1. wurtzite-derived β-copper(I) gallium oxide: r2SCAN formation energy from the elements -1.34 eV/atom
2. BeSiO3 (space group No. 39): HSE06 formation energy from the elements -2.88 eV/atom
3. LaCoO3 (space group R-3c): r2SCAN+U formation energy from the elements -2.54 eV/atom [experimental value: formation enthalpy -1232 kJ/mol (powder, 298.15 K, acid solution calorimetry)]
4. ZnVO3 (space group No. 62): r2SCAN formation energy from the elements -2.20 eV/atom